GGA-PBE gives Pd14Ni6Bi6Sb (R-3, No. 148) a V/N of 17.0 Å3/atom. GGA-PBE gives tetragonal indium monotelluride (at 2 GPa) a V/N of 30.8 Å3/atom. In the lab, InTe (Fm-3m) at ambient pressure shows a volume of 29.22 Å³/atom (diffraction). GGA-PBEsol predicts that FePt (iron platinum) (R-3m, No. 166) has a V/N of 13.5 Å3/atom. Measurements on FePt (P4/mmm) find a volume of 13.80 Å³/atom (diffraction). GGA-PBE gives SrHfRu2Ge2 (Pmn21, No. 31) (+2% uniaxial strain along [010]) a V/N of 19.7 Å3/atom. MACE-MPA-0+D3(BJ) (machine-learned potential) predicts that In4Te2SeS (P3m1) (P3m1 order with 25% unlike pairs) has a V/N of 32.1 Å3/atom. GGA-PBE gives Fe2ZnB2 (Cmmm, No. 65) a V/N of 9.3 Å3/atom. PET-OMat-S (machine-learned potential) gives SbFeO3 (R3c, No. 161) a V/N of 13.7 Å3/atom. GGA-PBEsol gives Al (aluminum) a V/N of 16.2 Å3/atom. Measurements on Al (Fm-3m) find a volume of 16.60 Å³/atom (diffraction). PET-OMAD-S (machine-learned potential) gives Ti2TaNbN4 (P2/m) (at 4 GPa) a V/N of 9.8 Å3/atom. GFN1-xTB (tight binding) gives TaSi5C6 (P3m1, No. 156) a V/N of 11.7 Å3/atom. r2SCAN meta-GGA gives ZrO2 (P42/nmc) (remark: doubtful: two programs disagree under PBEsol) a V/N of 11.3 Å3/atom. Experiment gives ZrO2 (P42/nmc) a volume of 11.13 Å³/atom (diffraction). GGA-PBEsol gives Hf2Zr5CN6 (Cm, No. 8) (+2.4% biaxial strain in the (001) plane) a V/N of 12.2 Å3/atom.